TeSe2 (C2, #5), neutral tellurium vacancy defect (Vac_Te), 24-atom simulation cell / HLE17 / computed widest band gap in the vicinity of the Fermi level 0.601 eV / computed energy gap between occupied and unoccupied states 0.000 eV
BaMgTe2O7 (Ama2), La substituting for Ba, 1 in 4 / HSE06 (remark: doubtful: a missing or small moment may come from starting with too little spin, or none) / computed widest band gap in the vicinity of the Fermi level 2.705 eV / computed energy gap between occupied and unoccupied states 0.000 eV
Sr2CaPbSe4 (P2/m), neutral Pb-on-Ca antisite, 32-atom cell / HSE06 / computed widest band gap in the vicinity of the Fermi level 2.808 eV / computed energy gap between occupied and unoccupied states 2.808 eV
Ba3As2P (P-62m, #189) / HSE06 / computed widest band gap in the vicinity of the Fermi level 0.975 eV / computed energy gap between occupied and unoccupied states 0.975 eV
post-perovskite magnesium metasilicate, indium at the silicon position (In_Si), site fraction 1/12 / HSE06 / computed widest band gap in the vicinity of the Fermi level 6.119 eV / computed energy gap between occupied and unoccupied states 0.000 eV / total spin moment per cell 1 μ_B / largest single-site spin moment (m_max) 0.062 μ_B [observed: undoped MgSiO3 (enstatite, Pbca): band gap = 8.8 eV (300 K, normal-incidence specular reflectance)]
gallium oxide (Ga2O3) (R3m, #160), neutral oxygen vacancy defect (Vac_O) (site 3 of 3), 35-atom simulation cell / GW (G0W0 from r²SCAN) (remark: doubtful) / computed widest band gap in the vicinity of the Fermi level 2.077 eV [observed: undoped Ga2O3 (C2/m): band gap = 4.7 eV (approximate value)]
KBe2BO3F2 (R32, #155) / HSE06@PBE / computed widest band gap in the vicinity of the Fermi level 8.164 eV / computed energy gap between occupied and unoccupied states 8.164 eV [observed: optical gap = 8.45 eV (UV absorption edge)]
Sr4Bi2O (P2_1/m, #11), neutral strontium vacancy defect (Vac_Sr) (site 2 of 3), 28-atom simulation cell / PBEsol / computed widest band gap in the vicinity of the Fermi level 0.396 eV / computed energy gap between occupied and unoccupied states 0.396 eV
K2NaInBr4 (P2/m, #10), calcium at the sodium position (Ca_Na), site fraction 1/4 / r²SCAN+rVV10 (remark: doubtful: the moment doesn't fit the electron count, so bands are partly filled on this k-mesh) / computed widest band gap in the vicinity of the Fermi level 2.911 eV / computed energy gap between occupied and unoccupied states 0.000 eV
MgZn6Se5Te2 (R3m), Fe substituting for Zn (site 2 of 6), 1 in 18 / HSE06 / computed widest band gap in the vicinity of the Fermi level 1.087 eV / computed energy gap between occupied and unoccupied states 1.087 eV / total spin moment per cell 4 μ_B / largest single-site spin moment (m_max) 3.570 μ_B
In2GaN3 (Cc, #9), zinc at the gallium position (Zn_Ga), site fraction 1/6 / HSE06 / computed widest band gap in the vicinity of the Fermi level 1.166 eV / computed energy gap between occupied and unoccupied states 0.000 eV
AlBN2 (P3m1, #156) / PBEsol / computed widest band gap in the vicinity of the Fermi level 3.997 eV / computed energy gap between occupied and unoccupied states 3.997 eV
K2S2O5 (P2_1/m, #11) / HSE12s / computed widest band gap in the vicinity of the Fermi level 5.148 eV / computed energy gap between occupied and unoccupied states 5.148 eV
beta-GaS (P63/mmc), C substituting for Ga, 6.25% C / HSE06+D3(BJ) / computed widest band gap in the vicinity of the Fermi level 0.724 eV / computed energy gap between occupied and unoccupied states 0.000 eV [observed: undoped GaS (2H beta layered hexagonal, P63/mmc): band gap = 2.58 eV (300 K, optical absorption)]
Rb4KI5 (Immm, #71), neutral rubidium vacancy defect (Vac_Rb) (site 2 of 2), 30-atom simulation cell / HSE06 / computed widest band gap in the vicinity of the Fermi level 4.726 eV / computed energy gap between occupied and unoccupied states 0.000 eV / total spin moment per cell 1 μ_B / largest single-site spin moment (m_max) 0.154 μ_B
Mn2CoO6, iron at the manganese position (Fe_Mn) in a sheet, site fraction 1/8 / HSE06 (remark: doubtful: the cell may not be fully relaxed) / computed widest band gap in the vicinity of the Fermi level 2.151 eV / computed energy gap between occupied and unoccupied states 2.151 eV
Cd4Se3Te (Pc, #7) / revPBE0 / computed widest band gap in the vicinity of the Fermi level 2.185 eV / computed energy gap between occupied and unoccupied states 2.185 eV
rubidium metaarsenite (RbAsO2) (Pbcm, #57), neutral arsenic vacancy defect (Vac_As), 32-atom simulation cell / PBE0 / computed widest band gap in the vicinity of the Fermi level 3.796 eV / computed energy gap between occupied and unoccupied states 3.796 eV / total spin moment per cell 1 μ_B / largest single-site spin moment (m_max) 0.400 μ_B
CsK2CoO2 (I4/mmm, #139), neutral oxygen vacancy defect (Vac_O), 30-atom simulation cell / r²SCAN+rVV10 (remark: doubtful: the cell isn't fully relaxed) / computed widest band gap in the vicinity of the Fermi level 0.351 eV / computed energy gap between occupied and unoccupied states 0.000 eV
Rb2OsO2F4 (C2/m, #12) / r²SCAN+D3(BJ)-ATM / computed widest band gap in the vicinity of the Fermi level 2.095 eV / computed energy gap between occupied and unoccupied states 1.658 eV
In2Al3P2Sb3 (Cm, #8), neutral oxygen at an interstitial site (O_i), 30-atom simulation cell / HSE06 / computed widest band gap in the vicinity of the Fermi level 0.526 eV / computed energy gap between occupied and unoccupied states 0.526 eV
IrN2 (P21/c), Be substituting for N (site 1 of 2), 1 in 24 / HSE06 / computed widest band gap in the vicinity of the Fermi level 0.792 eV / computed energy gap between occupied and unoccupied states 0.000 eV
SrBeAsH (P3m1, #156), neutral arsenic vacancy defect (Vac_As), 36-atom simulation cell / HSE06 / computed widest band gap in the vicinity of the Fermi level 1.082 eV / computed energy gap between occupied and unoccupied states 0.000 eV
YInSe3 (P3m1, #156), neutral selenium vacancy defect (Vac_Se) (next to 1 In), 35-atom simulation cell / M05-2X / computed widest band gap in the vicinity of the Fermi level 4.445 eV / computed energy gap between occupied and unoccupied states 4.445 eV
GaAl2P3 (P63mc), neutral Ga vacancy, 36-atom cell / HSE06 (remark: doubtful: the moment doesn't fit the electron count, so bands are partly filled on this k-mesh) / computed widest band gap in the vicinity of the Fermi level 1.179 eV / computed energy gap between occupied and unoccupied states 0.000 eV / total spin moment per cell 2 μ_B / largest single-site spin moment (m_max) 0.319 μ_B
K2Li2HfSe4 (C2/m, #12) / PBEsol / computed widest band gap in the vicinity of the Fermi level 0.952 eV / computed energy gap between occupied and unoccupied states 0.952 eV
SrCaPb2Te4 (P2/m, #10), neutral tellurium vacancy defect (Vac_Te) (next to 1 Ca, 3 Pb and 2 Sr), 32-atom simulation cell / HSE06 / computed widest band gap in the vicinity of the Fermi level 1.322 eV / computed energy gap between occupied and unoccupied states 1.322 eV
HgGaAlS3Se (P1, #1) / DD-RSH-CAM / computed widest band gap in the vicinity of the Fermi level 3.033 eV / computed energy gap between occupied and unoccupied states 3.033 eV
cinnabar cadmium telluride (P3_121, #152), ruthenium at the cadmium position (Ru_Cd), site fraction 1/12 / HSEsol / computed widest band gap in the vicinity of the Fermi level 0.541 eV / computed energy gap between occupied and unoccupied states 0.541 eV / total spin moment per cell 2 μ_B / largest single-site spin moment (m_max) 1.560 μ_B [observed: undoped CdTe (phase not stated): band gap = 1.44 eV (298 K, one of two phases listed, phase not identified)]
CdTiTeO6 (P312) / r²SCAN+rVV10 / computed widest band gap in the vicinity of the Fermi level 2.597 eV / computed energy gap between occupied and unoccupied states 2.597 eV
Y3Sc4AlN8 (P2, #3), neutral antisite aluminum on the scandium sublattice (Al_Sc) (site 4 of 4), 32-atom simulation cell / HSE06 / computed widest band gap in the vicinity of the Fermi level 1.371 eV / computed energy gap between occupied and unoccupied states 1.371 eV
Ge3N4 (I41/amd), Au substituting for Ge (6-fold site), 1 in 12 / HSE06 / computed widest band gap in the vicinity of the Fermi level 1.710 eV / computed energy gap between occupied and unoccupied states 0.000 eV